In the lab, BiAgSCl2 (Cmcm) shows a volume of 24.02 Å³/atom (diffraction). r²SCAN+rVV10 gives BiAgSCl2 (Cmcm) a cell volume per atom of 24 A^3/atom.
r2SCAN predicts that ordered Sr0.5Ca0.5ZrO3 (Pmc21) has a cell volume per atom of 13 A^3/atom.